In experiments on SiC (P63mc), the formation enthalpy is -66.6 kJ/mol (4H). AM05 predicts that 4H-SiC in P6$_{3}$mc (remark: doubtful: it includes the strain energy of another functional's geometry) has an E$_{form}$ of -0.3 eV per atom.
PET-MAD-S 1.6 (machine-learned potential) gives Ge$_{2}$SnN$_{4}$ in R3m an E$_{form}$ of 0.0 eV per atom.
DFT (PBEsol) gives ordered Mg$_{0.2}$Zn$_{0.8}$O in Imm2 an E$_{form}$ of -1.7 eV per atom.
DFT (PBE) predicts that In$_{2}$GeSiO$_{7}$ in Cm (remark: doubtful: it includes the strain energy of another functional's geometry) has an E$_{form}$ of -1.9 eV per atom.
DFT (PBE) gives FePdSn3Pb in C2 (remark: doubtful: it includes the strain energy of another functional's geometry) an E$_{form}$ of -0.1 eV per atom.
MACE-MPA-0 (machine-learned potential) gives ordered CdSn$_{0.5}$Si$_{0.5}$O$_{3}$ in R3 an E$_{form}$ of -1.8 eV per atom.
rVV10 predicts that TaMoN$_{2}$ in P$\bar{6}$ (remark: doubtful: it includes the strain energy of another functional's geometry) has an E$_{form}$ of -0.7 eV per atom.
rev-vdW-DF2 predicts that a sheet of MnBi2S4 in R-3m (1 layer) has an E$_{form}$ of -0.4 eV per atom.
DFT (PBE) predicts that VW$_{2}$SiGe$_{5}$ in Cm has an E$_{form}$ of 0.0 eV per atom.
When Li5Sn2 (R-3m) is measured, the formation enthalpy is -282 kJ/mol (δ). MACE-MPA-0 (machine-learned potential) gives Li$_{5}$Sn$_{2}$ in R$\bar{3}$m an E$_{form}$ of -0.4 eV per atom.
PBE+D3(BJ) gives a nanosheet of Ga$_{6}$TeSe$_{5}$ in Cm (1 monolayer) an E$_{form}$ of -0.5 eV per atom.
PET-MAD-S 1.6 (machine-learned potential) gives In$_{4}$AsPN$_{2}$ in P$\bar{4}$2m an E$_{form}$ of -0.1 eV per atom.
DFT (PBEsol) gives RuNiAl$_{2}$ in P4/mmm an E$_{form}$ of -0.7 eV per atom.
PET-OMat-S (machine-learned potential) predicts that In$_{2}$Ga$_{4}$As$_{5}$N in Cm has an E$_{form}$ of -0.2 eV per atom.
PET-OMAD-S (machine-learned potential) predicts that AuInTe$_{2}$ in R3m has an E$_{form}$ of -0.1 eV per atom.
Experiment gives PbS (Fm-3m) a formation enthalpy of -100 kJ/mol (298 K). DFT (LDA) predicts that PbS in P63mc (remark: doubtful: it includes the strain energy of another functional's geometry) has an E$_{form}$ of -0.5 eV per atom.
SevenNet-l3i5 (machine-learned potential) predicts that Hf2ZrTiCl12 in P-31m (remark: doubtful: it includes the strain energy of another functional's geometry) has an E$_{form}$ of -1.7 eV per atom.
revTPSS predicts that a nanosheet of Al$_{4}$P$_{3}$N (remark: doubtful: it includes the strain energy of another functional's geometry) has an E$_{form}$ of -0.1 eV per atom.
DFT (PBEsol) gives ordered Hf$_{0.25}$Zr$_{0.75}$O$_{2}$ in I$\bar{4}$2m an E$_{form}$ of -3.6 eV per atom.
PET-OMat-S (machine-learned potential) gives ordered In$_{0.5}$Al$_{1.5}$BN$_{3}$ in P1 an E$_{form}$ of -0.9 eV per atom.
PBE+D3(BJ) predicts that a nanosheet of PdNb$_{2}$O$_{3}$S$_{3}$ in Cm (1 monolayer) has an E$_{form}$ of -1.3 eV per atom.
DFT (r2SCAN) gives ordered YInAl$_{1.5}$Ga$_{0.5}$O$_{6}$ in R3 (remark: doubtful: it includes the strain energy of another functional's geometry) an E$_{form}$ of -2.8 eV per atom.
PET-MAD-S 1.6 (machine-learned potential) predicts that AlGa4P4Sb in Cm has an E$_{form}$ of -0.5 eV per atom.
As measured, YTaO4 (M' monoclinic, P2/c) has a formation enthalpy of -2067 kJ/mol (powder, 298 K, oxide melt solution calorimetry with literature oxide enthalpies). DFT (PBE) predicts that YTaO4 in P21 has an E$_{form}$ of -3.2 eV per atom.